{"formula": "In2Ga2As2SbP", "sg": "Pm", "xc": "r²SCAN", "remark": "doubtful: it includes the strain energy of another functional's geometry", "excess enthalpy over a mechanical mixture of Pmn21 InGaAsSb and Pmn21 InGaAsP [meV atom⁻¹]": 15.92}
{"formula": "perovskite KMgF3", "sg": "Pm-3m", "case": "Ag substituting for K, 1 in 7", "xc": "BLYP", "remark": "doubtful: it includes the strain energy of another functional's geometry", "energy of substitution [eV]": 3.9}
{"formula": "Ti4CN", "sg": "Cmmm, #65", "xc": "r²SCAN", "density of states within about 0.2 eV of the Fermi energy [states/eV per atom]": 0.524}
{"formula": "YTaSi2(010) surface", "sg": "Pmc21, #26", "case": "film 10.6 angstroms in thickness", "xc": "GGA-PBE", "electron work function [eV]": 3.3}
{"formula": "zinc-blende ZnTe", "xc": "vdW-DF-cx", "longitudinal wave velocity of the polycrystalline aggregate [km s⁻¹]": 3.734, "S-wave velocity of the polycrystalline material [km s⁻¹]": 1.942, "Debye temperature from elastic constants [K]": 210.1, "observed": "longitudinal speed of sound = 3.8 km/s (298 K), Debye temperature = 230 K (calorimetric, low-temperature heat capacity)"}
{"formula": "zinc-blende CdSe(110) surface", "case": "film 8.6 angstroms in thickness", "xc": "HSE06@PBE", "ionization potential [eV]": 6.2, "observed": "CdSe (phase not stated): ionisation energy = 6.62 eV (single crystal, (110) face, 1x1 surface)"}
{"formula": "TiAsCl", "sg": "P3m1, #156", "case": "two-dimensional crystal, 1L", "xc": "PBE+D3(BJ)", "cleavage energy Ecl [J m-2]": 0.4}
{"formula": "ordered Zr0.25Ti0.75O2", "sg": "Cmmm, #65", "case": "neutral antisite Zr on the Ti sublattice (site 1 of 2), 24-atom cell, μi = μi(pure element)", "xc": "r²SCAN", "energy of formation [eV]": -0.9}
{"formula": "CaPd2Ge2", "sg": "I4/mmm", "case": "(100) surface, 8.5 Å film", "xc": "MS2", "density of states within about 0.2 eV of the Fermi energy [states/eV per atom]": 0.527}
{"formula": "Ni3Pt5GeSi7", "sg": "Pm, #6", "xc": "GGA-PBE", "mean separation ⟨d⟩ between nickel and its 10 closest neighbors [Å]": 2.608, "mean separation ⟨d⟩ between platinum and its 10 closest neighbors [Å]": 2.654}
{"formula": "ordered In0.6Ga0.4P(100) surface", "sg": "I-4m2, #119", "case": "film 6.1 angstroms in thickness", "xc": "r²SCAN", "remark": "doubtful: it includes the strain energy of another functional's geometry", "specific surface energy [J m-2]": 0.8}
{"formula": "MnFeCo", "sg": "P3m1, #156", "xc": "MEAM (force field)", "remark": "without LO-TO splitting", "highest-frequency Γ mode without LO–TO splitting [1/cm]": 259}